{"compound": "Cu2NiF6", "space_group": "C2/c", "method": "r2SCAN+U", "hull distance [meV atom⁻¹]": 88, "D_calc [g/cm^3]": 4.85}
{"compound": "LaHf2Co9", "space_group": "R-3m", "method": "r²SCAN", "ρλ along the worst axis [×10⁻¹⁶ Ω m²]": 17.6, "spin polarization of the current [%]": 48}
{"compound": "Pd3Pt2Cu3", "space_group": "Immm", "method": "r²SCAN", "4d-projected local density of states at the Fermi level per eV per palladium atom": 0.65, "5d-projected local density of states at the Fermi level per eV per platinum atom": 0.96, "3d-projected local density of states at the Fermi level per eV per copper atom": 0.32}
{"compound": "manganese(II,III) oxide (Mn3O4)", "space_group": "C2/m", "method": "r2SCAN+U shifted to the HSE06 gap", "calculated energy difference ΔE (absorption onset minus band gap) [eV]": 0.31, "energy at which direct absorption first reaches 10 per micrometre [eV]": 2.72, "direct contribution to the absorption coefficient at 589 nm [per μm]": 0.00, "limiting efficiency of a 0.5-micrometre-thick solar cell based on the direct absorption spectrum [%]": 10.0}
{"compound": "double perovskite Ca2FeWO6", "method": "r2SCAN+U", "Fe 3d PDOS per atom integrated over occupied states": 6.1, "DOS-weighted average of E − E_VBM over occupied Fe 3d states [eV]": -3.51, "W 5d PDOS per atom integrated over occupied states": 3.0, "DOS-weighted average of E − E_VBM over occupied W 5d states [eV]": -5.97, "O 2p PDOS per atom integrated over occupied states": 5.1, "DOS-weighted average of E − E_VBM over occupied O 2p states [eV]": -4.02}
{"compound": "In4Ga3Sn2", "space_group": "C2/c", "method": "r²SCAN", "cell volume per atom [Å3/atom]": 24}
{"compound": "Ag2Mg2TeO6", "space_group": "C2/m", "method": "GW (G0W0 from r2SCAN)", "calculated E_g (direct) [eV]": 3.40, "Z(VBM)": 0.77, "Z(CBM)": 0.81, "calculated SOC-corrected band gap [eV]": 3.18, "calculated minimum direct band gap with spin-orbit coupling [eV]": 3.38}
{"compound": "YZr5In6", "space_group": "Immm", "method": "r²SCAN", "unscreened plasma frequency [eV]": 3.75, "square root of the mean-square Fermi velocity [×10⁵ m/s]": 4.39, "resistivity–mean free path product (ρλ) [×10⁻¹⁶ Ω m²]": 16.8, "lowest plasma frequency ω_p [eV]": 3.50, "ω_p,max [eV]": 4.07, "ρλ along the most favorable axis [×10⁻¹⁶ Ω m²]": 14.1}
{"compound": "Fe2C", "space_group": "P-31m", "method": "r²SCAN", "main component V_zz of the EFG tensor at Fe [×10²¹ V/m²]": -2.05, "quadrupole asymmetry parameter for iron": 0.11}
{"compound": "YPd2Zn9", "space_group": "I41/amd", "method": "r²SCAN", "4d-projected local density of states at the Fermi level per eV per yttrium atom": 1.27, "4d-projected local density of states at the Fermi level per eV per palladium atom": 0.22, "3d-projected local density of states at the Fermi level per eV per zinc atom": 0.009}
{"compound": "Ba3ScBi3", "space_group": "P21/c", "method": "r2SCAN+rVV10 shifted to the HSE06 gap", "calculated energy difference ΔE (absorption onset minus band gap) [eV]": 0.05, "energy at which direct absorption first reaches 10 per micrometre [eV]": 1.67, "direct contribution to the absorption coefficient at 589 nm [per μm]": 18, "limiting efficiency of a 0.5-micrometre-thick solar cell based on the direct absorption spectrum [%]": 30.3}
{"compound": "Hf4Mn3Co", "space_group": "P2/m", "method": "r²SCAN", "magnetization M [μ_B/atom]": 0.0}
{"compound": "La7Co4InGe12", "space_group": "P4/m", "method": "r²SCAN", "unsigned quadrupole coupling constant (QCC) of In [MHz]": 196, "highest zero-field quadrupole resonance frequency of the In nuclei [MHz]": 32.7}
{"compound": "Mg2Ni3Ge2", "space_group": "Pmma", "method": "r²SCAN", "interband part of Im ε(ω) at a photon energy of 3 eV": 10, "interband part of Im ε(ω) at a photon energy of 5 eV": 7.2}
{"compound": "RuCuZnGa", "space_group": "Pmmm", "method": "r²SCAN", "Cu–Zn nearest-neighbor distance [Å]": 2.55, "Ru–Ga nearest-neighbor distance [Å]": 2.55}
{"compound": "titanium trichloride (TiCl3)", "space_group": "P31", "method": "r2SCAN+U+rVV10 shifted to the HSE06 gap", "ordinary refractive index at 589 nm": 2.01, "refractive index n_c at 589 nm": 1.95, "expt.": "TiCl3 (P63/mcm): refractive index = 1.85 (at 700 nm, optical interference during film growth)"}